Simulation summary

## actinium dihydride (AcH2) (space group Fm-3m, #225), uniaxial strain ∥ [111]: -2.25%, transverse dimensions constant
DFT (r2SCAN) results
remark: without LO-TO splitting
highest Γ-point phonon frequency: 973 cm^-1

## LiGaW2O8 (space group P2/c), +3% shear strain between [001] and [010]
DFT (PBEsol) results
calculated minimum direct band gap: 3.222 eV

## Mn-Fe-Co compound MnFe2Co2 (space group Fmmm, #69), (001) in-plane biaxial strain of +1.5%
MEAM (force field) results
remark: doubtful: it relaxed to a cell whose proportions differ from the given one's by over 8%
E_strain: 4.354 meV/atom
average in-plane stress (σ_xx + σ_yy)/2 (tensile > 0): 3.927 GPa

## ordered Sn0.125Ge0.125Si0.75 (space group P3m1, #156)
DFT (PBE) results
E_form: 0.10 eV/atom

## hcp Co (space group P63/mmc)
DFT (PBE) results
mean Fermi velocity ⟨v_F⟩: 3.703 10⁵ m/s
largest atomic spin magnetic moment: 1.625 Bohr magnetons
expt.: ordered moment = 1.71 μB (powder, for Co)

## ordered AlP0.5As0.5 (space group R3m, #160), pressurized to 1 GPa
SCAN results
calculated minimum direct band gap: 2.599 eV

## Hg4SSeTe2 (space group Amm2)
DFT (PBEsol) results
ρ_calc: 7.866 g/cc
average distance from each atom to its closest neighbor: 2.650 Å
a-axis lattice constant: 8.864 Å
cell length b: 8.891 Å
unit cell dimension c: 12.52 Å
average of the 4 shortest interatomic distances from the Hg site: 2.721 Å

## InGaPSb (space group Pmm2)
DFT (PBEsol) results
V/N: 27.3 A^3/atom

## WMoS2Te2 (space group P-6m2), -4.5% uniaxial strain along [1-100]
rev-vdW-DF2 results
V/N: 21.3 A^3/atom

## magnesium silicon nitride (MgSiN2) (space group P3m1, #156), pressurized to 12 GPa
DFT (PBEsol) results
effective mass of electrons: 0.31 m0

## lanthanum dititanate (La2Ti2O7) (space group Fd-3m, #227), fixed La2Zr2O7 cell
SCAN results
calculated energy band gap: 3.04 eV
expt.: unstrained La2Ti2O7 (monoclinic perovskite, P21): band gap = 3.8 eV

## Mn3S2Se (space group I-4m2, #119), in the ferromagnetic phase
DFT-LDA results
magnetization M: 2.38 Bohr magnetons per atom